DFT results

Within DFT-PBEsol, Mg (magnesium metal) (Fm-3m) is found to have a cell length a of 4.489 Å.
Fe3C (Pnma) was studied in DFT-PBEsol, where its cell length a equals 4.935 Å, its b equals 6.680 Å and its lattice parameter c equals 4.369 Å. Experimentally, Fe3C (Pnma) has a = 5.085, b = 6.736, c = 4.514 Å (20 K, diffraction, on the paper's own axes).
Within DFT-PBE, rock salt titanium monocarbide is found to have a cell length a of 4.334 Å. Measurements on TiC (Fm-3m) find a = 4.328 Å (face-centred cubic).
Within DFT-PBEsol, zinc substituting for gallium in AlGaN<sub>2</sub> (Pmn2<sub>1</sub>) (1 in 8) is found to have a cell length a of 3.134 Å, a b of 5.469 Å, a lattice parameter c of 5.112 Å, a mean dopant-site bond length (CN = 4) of 2.003 Å and a relative variation of the volume per atom of 0.200 %.